Formula, Space group, System, experimental value, Functional, Remark, Result
YMnPdSi2, -, "(100)-oriented film, about 8 Å thick, with iron in place of the outermost manganese", -, HSE06, -, magnetic moment 0.7 μB/atom
Hf6Te7Se5, Pm, -, -, r²SCAN+D3(BJ), -, N(E) within ~0.4 eV of E_F 0.147 states/eV per atom; HfSe2–HfTe2 mixing energy (R-3m endmembers as reference) 12.26 meV/atom
FeCo3Ga2, P4/mmm, "(101) surface, 10.8 Å film", -, HSE06, -, calculated energy gap 0.0 eV
TaMo3W4B4, Amm2, -, -, HSE12s+SOC, -, N(E) within ~0.4 eV of E_F 0.402 states/eV per atom
YZnIn6, P4/mmm, -, -, r²SCAN, -, cell length a 6.677 Å; unit-cell edge length c 4.325 Å
CsCl-type iron monosilicide, -, "Pt-on-Fe substitution (Pt_Fe), site fraction 1/16", -, r²SCAN, -, N(E) within ~0.4 eV of E_F 0.385 states/eV per atom; degree of spin polarisation around E_F 19.79 %; total spin magnetic moment of the cell 1.531 Bohr magnetons; max. atomic spin moment m_s 1.209 Bohr magnetons
AlB2-type scandium diboride, P6/mmm, "Ru-on-Sc substitution (Ru_Sc), site fraction 1/8", -, r²SCAN, -, substitution energy 1.2 eV
Ca2Fe2Ge2N, C2/m, -, -, r²SCAN+rVV10, doubtful: it includes the strain energy of another functional's geometry, enthalpy of formation -0.5 eV per atom
Ga6P5Sb, P3m1, "Si substituting for Ga (site 3 of 6), 1 in 18", -, PBEsol, -, calculated energy of the lowest unoccupied state relative to the highest occupied state 0.000 eV
Nb3VO10, Pm, -, -, HSE06+D3, -, calculated energy gap 3.2 eV
Nb6WRh, I4/mmm, "Ni substituting for Rh, 1 in 4", -, r²SCAN+SOC, -, N(E) within ~0.4 eV of E_F 0.787 states/eV per atom
Ti5NbRu6, Immm, "neutral Ti antisite on the Ru site (Ti_Ru) (next to 1 Nb and 7 Ti), simulation box of 24 atoms", -, r²SCAN+D3(BJ), -, N(E) within ~0.4 eV of E_F 0.460 states/eV per atom
Fe11Ni2Co2Pt, P1, near pair, -, PBEsol, doubtful: the reference from which the result counts may be unsound, pair interaction energy E_int (negative values indicate attraction) -0.074 eV
Ca3SiO, Imma, -, "band gap 0.87 eV (powder, diffuse reflectance)", HSEsol, -, calculated widest DOS gap near the Fermi level E_F 0.534 eV; calculated energy of the lowest unoccupied state relative to the highest occupied state 0.534 eV
MgSc2Fe(110) surface, P4/mmm, 4.4 Å thick film, -, HSEsol, -, work function Φ 3.3 eV
Y6Ru5Ag(001) surface, Immm, 21.5 Å thick film, -, PBEsol, -, N(E) within ~0.2 eV of E_F 0.694 states/eV per atom
carborundum, P3m1, "Te-on-Si substitution (Te_Si) (site 4 of 5), site fraction 1/20", -, LDA, doubtful: it includes the strain energy of another functional's geometry, substitution energy 6.8 eV
Ru3GeSi2(110) surface, P4/mmm, 8.3 Å thick film, -, r²SCAN-L, -, N(E) within ~0.2 eV of E_F 0.479 states/eV per atom
Ru3CoNiAl5, P4mm, "(110) surface, 6.3 Å film", -, HSE06, doubtful: it includes the strain energy of another functional's geometry, surface energy 2.3 J/m2
Sc2GaAl3N6, P3m1, "neutral Sc-site vacancy (V_Sc) (site 1 of 2), simulation box of 48 atoms", -, optB86b-vdW, "doubtful: the moment doesn't fit the electron count, so bands are partly filled on this k-mesh", total spin magnetic moment of the cell 1.192 Bohr magnetons; max. atomic spin moment m_s 0.124 Bohr magnetons
β-HCoO2(10-10) surface, -, 8.2 Å thick film, -, PBEsol, -, work function Φ 5.7 eV
La5NiTe2(010) surface, Pbam, 12.5 Å thick film, -, HSE06, -, calculated energy gap 0.0 eV
Mg2GePbP4, I-4, -, -, HSE06, -, enthalpy of formation -0.3 eV per atom
TiMo6Al, C2/m, "neutral Mo-site vacancy (V_Mo) (next to 2 Al, 4 Mo and 2 Ti), simulation box of 24 atoms", -, r²SCAN, -, N(E) within ~0.4 eV of E_F 0.739 states/eV per atom
MgGa2SnN4, I-42m, "Bi-on-Sn substitution (Bi_Sn), site fraction 1/4", -, HSE06, "doubtful: the moment doesn't fit the electron count, so bands are partly filled on this k-mesh", calculated widest DOS gap near the Fermi level E_F 1.226 eV; calculated energy of the lowest unoccupied state relative to the highest occupied state 0.000 eV; total spin magnetic moment of the cell 0.509 Bohr magnetons; max. atomic spin moment m_s 0.092 Bohr magnetons
ordered MoSe1.5Te0.5, P2/m, "two-dimensional (2D) nanosheet, 2-layer", -, rev-vdW-DF2, -, ionisation energy 4.8 eV
TaWCr2, P4/mmm, "neutral N interstitial (N_i), simulation box of 32 atoms", -, r²SCAN+rVV10, -, N(E) within ~0.4 eV of E_F 0.596 states/eV per atom
SrMg2Pt, R3m, "In-on-Mg substitution (In_Mg) (site 2 of 2), with 25% indium", -, PBEsol, -, N(E) within ~0.4 eV of E_F 0.540 states/eV per atom
Sc5SbSe5, -, "(100)-oriented film, thickness ≈ 12 Å, indices referred to the ordered cell", -, vdW-DF2, -, N(E) within ~0.2 eV of E_F 0.535 states/eV per atom
ordered Ba0.5Sr0.5Se0.75Te0.25, I4/mmm, -, -, GLLB-SC, doubtful, hole effective mass (harmonic mean over directions) 0.491 m0
In4Ga3Te6Se, P-1, "neutral Se interstitial, 28-atom cell, from the pure elements", -, PET-OMat-S (machine-learned potential), -, formation enthalpy 0.9 eV
In2GaAs2Sb(10-10) surface, P-3m1, 10.2 Å thick film, -, PBEsol, -, calculated energy gap 0.0 eV